Computed values

PBEsol predicts that trigonal BaTlO6I [P312] has a calculated minimum direct band gap of 1.762 eV.
r²SCAN+rVV10 predicts that rhombohedral GeBi2Te4 [R-3m] (-1.5% uniaxial strain along [0001], other dimensions held) has a calculated minimum direct band gap of 0.768 eV. In experiments on unstrained GeBi2Te4 (R-3m), the band gap is 0.18 eV.
r²SCAN+D3(BJ) predicts that CuAl2Se3I [Cm] (at 2 GPa) has a calculated minimum direct band gap of 1.741 eV.
GW (G₀W₀@HSE06) predicts that hexagonal KAgF2 [P63/mmc] has a calculated minimum direct band gap of 5.825 eV.
HSE06 predicts that BeCd3SeTe3 [Cm] has a calculated minimum direct band gap of 1.648 eV.
HSEsol gives hexagonal FrLuS2 [P63/mmc] a calculated minimum direct band gap of 3.107 eV.
r2SCAN predicts that orthorhombic SrCd2O3 [Immm] (on the lattice of SrZn2O3) has a calculated minimum direct band gap of 1.775 eV.
evGW0@PBEsol gives tetragonal AgCa2GaSe4 [I-42m] a calculated minimum direct band gap of 2.870 eV.
r2SCAN gives rhombohedral CsNa2As [R3m] (on the lattice of CsNa2P) a calculated minimum direct band gap of 0.334 eV.
DD-r²SCANH predicts that tetragonal cadmium oxide (CdO) [I4/m] (+3.6% uniaxial strain along [100]) has a calculated minimum direct band gap of 2.076 eV. Experimentally, CdO (Fm-3m) has a smallest direct gap of 2.26 eV (polycrystal, optical, degenerate n-type, annealed at 900 C, Burstein-shifted, photocurrent spectroscopy).
r²SCAN+rVV10 gives rhombohedral ordered In0.2Ga0.2Al0.6Sb [R3m] a calculated minimum direct band gap of 0.488 eV.
HSE06 predicts that tetragonal AgAl3As2Se2 [P-4m2] has a calculated minimum direct band gap of 2.093 eV.
r2SCAN gives monoclinic Cs2RbTlPd2S4 [Cm] (+2.25% shear strain between [001] and [010]) a calculated minimum direct band gap of 1.539 eV.
HSE06 gives trigonal ordered BeCd0.5Zn1.5Te3 [P3m1] a calculated minimum direct band gap of 2.228 eV and an orientationally averaged effective hole mass (harmonic average) of 0.395 m0.
r²SCAN+SOC predicts that tetragonal ordered CaS0.75Se0.25 [P4/mmm] has a calculated minimum direct band gap of 2.588 eV.
HSE06 gives B5N2P2As [I-4m2] (at 2.5 GPa) a calculated minimum direct band gap of 1.077 eV.
HSE06+D3(BJ) gives Zn2SiGeSe6 [R3] a calculated minimum direct band gap of 1.138 eV.
ωB97X predicts that rhombohedral ordered Cd0.8Zn0.2S0.2Te0.8 [R3m] (remark: doubtful: the k-mesh, or the interpolation on it, may be too coarse) has a calculated minimum direct band gap of 7.006 eV.
DD-RSH-CAM predicts that rhombohedral KIrS2 [R-3m] has a calculated minimum direct band gap of 2.877 eV.
HSE06 predicts that monoclinic fergusonite lutetium niobate has a calculated minimum direct band gap of 5.321 eV.
r2SCAN gives orthorhombic CsAuCdTe2 [Cmme] a calculated minimum direct band gap of 2.306 eV.
HSEsol gives rhombohedral zirconium disulfide (ZrS2) [R-3m] (at 1.5 GPa) a calculated minimum direct band gap of 2.231 eV.
sX-LDA predicts that trigonal B3PAsSb [P3m1] (+0.8% uniaxial strain along [0001]) has a calculated minimum direct band gap of 1.898 eV.
HSE06 gives monoclinic calcium molybdate (CaMoO4) [P21/c] a calculated minimum direct band gap of 6.198 eV. When CaMoO4 (tetragonal scheelite, I41/a) is measured, the band gap is 4.5 eV (single crystal, optical absorption).